First-principles data

Task: estimate the r2SCAN+D3(BJ)-ATM result for monoclinic Sc$_{2}$InAl$_{2}$N$_{5}$ [No. 12].
Answer: mean electronic dielectric constant ε$_{∞}$ 7.040 and long-wavelength refractive index n$_{∞}$ averaged over polarisation directions 2.653

Q: What does PBEsol give for tetragonal LaRu$_{2}$Si$_{2}$B [No. 123]?
A: The formation energy is -0.70 eV atom⁻¹.

Task: estimate the LDA result for monoclinic ScIn$_{2}$AlN$_{4}$ [No. 12].
Answer: computed direct band gap 1.732 eV

Task: estimate the N12-SX result for rhombohedral AlS [No. 166] (on the lattice of GaS).
Answer: computed band gap 1.99 eV

Task: estimate the r2SCAN result for hexagonal AlIn$_{2}$P$_{3}$ [No. 182].
Answer: volume 19.5 Å³ per atom

Q: What does HSE06 give for delafossite CuGaO$_{2}$ [No. 166] (+1% biaxial strain in the (10-10) plane, other dimensions held) (remark: without LO-TO splitting)?
A: The maximum zone-center phonon frequency (no LO-TO splitting) is 705 cm⁻¹.
Experimentally, unstrained CuGaO2 (rhombohedral delafossite, R-3m) has a highest zone-centre phonon of 729 cm⁻¹ (Raman spectroscopy).

Task: estimate the r2SCAN result for CuGaSn [F-43m].
Answer: density of states within about 0.2 eV of the Fermi energy 0.336 states/eV per atom, ⟨v$_{F}$⟩ 11.92 10⁵ m/s, VRH shear modulus G 25.20 GPa, Young's modulus (Voigt–Reuss–Hill average) 68.26 GPa, c$_{11}$ 110.1 GPa and c$_{12}$ 62.06 GPa

Task: estimate the PBEsol result for GaBP2 [P-4m2] (-1% uniaxial strain along [001]) (remark: without LO-TO splitting).
Answer: maximum zone-center phonon frequency (no LO-TO splitting) 678 cm⁻¹

Task: estimate the r2SCAN result for RbLiH2Cl4 [I422] (remark: doubtful).
Answer: directionally averaged hole effective mass (harmonic mean) 1.366 m₀

Q: What does PBEsol give for rhombohedral ordered Cd$_{0.6}$Zn$_{0.4}$S [No. 160] (remark: doubtful)?
A: The static dielectric constant is 9.8.

Task: estimate the r2SCAN result for tetragonal CoGa$_{2}$ [No. 123] (-2% biaxial strain in the (110) plane).
Answer: strain component in the direction normal to (110) 2.068 %

Task: estimate the r2SCAN result for tetragonal RuRhGa$_{2}$ [No. 123] (remark: without LO-TO splitting).
Answer: maximum zone-center phonon frequency (no LO-TO splitting) 262 cm⁻¹

Q: What does PET-OMat-S (machine-learned potential) give for WZn2Ga [P4/mmm]?
A: The VRH shear modulus G is 41.08 GPa, the Young's modulus (Voigt–Reuss–Hill average) is 112.2 GPa, the c$_{11}$ is 174.4 GPa, the c$_{12}$ is 129.0 GPa, the c$_{13}$ is 128.5 GPa and the c$_{33}$ is 148.3 GPa.

Q: What does r2SCAN+D3(BJ) give for monoclinic HfSnPt$_{2}$Se$_{8}$ [No. 10] (remark: without LO-TO splitting)?
A: The maximum zone-center phonon frequency (no LO-TO splitting) is 242 cm⁻¹.

Q: What does LDA give for matlockite-type PbFI?
A: The computed band gap is 2.08 eV.

Task: estimate the HSE06 result for orthorhombic CoNiVSi$_{3}$ [No. 24].
Answer: computed band gap 0.47 eV

Task: estimate the M05 result for Ba2ZrPtO6 [Fm-3m].
Answer: computed band gap 4.71 eV

Q: What does PBEsol give for rhombohedral LiK$_{2}$BiI$_{6}$ [No. 146]?
A: The VRH shear modulus G is 3.90 GPa, the Young's modulus (Voigt–Reuss–Hill average) is 10.75 GPa, the c$_{11}$ is 23.19 GPa, the c$_{12}$ is 14.98 GPa and the c$_{13}$ is 10.73 GPa.

Task: estimate the r2SCAN result for rhombohedral InPO$_{2}$ [No. 166].
Answer: formation energy -1.00 eV atom⁻¹

Task: estimate the AFQMC result for tetragonal KClF [No. 139].
Answer: cohesive energy (E$_{coh}$) 3.034 eV atom⁻¹

Task: estimate the PET-OMAD-S (machine-learned potential) result for tetragonal TaTe$_{4}$ [No. 124] (+1.6% uniaxial strain along [001], other dimensions held) (remark: without LO-TO splitting).
Answer: maximum zone-center phonon frequency (no LO-TO splitting) 180 cm⁻¹

Task: estimate the LDA result for hexagonal Sn$_{2}$PbSi [No. 187] (-3% uniaxial strain along [0001]).
Answer: strain energy per atom 7.957 meV per atom and axial stress under uniaxial loading (tensile positive) -2.854 GPa

Task: estimate the HSE06 result for rhombohedral InGaZnO$_{4}$ [No. 160] (-1% uniaxial strain along [0001]).
Answer: computed direct band gap 3.054 eV
As measured, unstrained InGaZnO4 (R-3m) has a band gap of 3.27 eV (powder, optical gap).

Task: estimate the r2SCAN result for hexagonal RbAu$_{5}$ [No. 191].
Answer: lattice parameter along the a axis 5.845 Å, unit cell dimension c 4.461 Å, density 13.47 g/cc and nearest-neighbor distance averaged over all atoms 2.893 Å
Experiment gives RbAu5 (P6/mmm) a = 5.76, c = 4.448 Å (diffraction).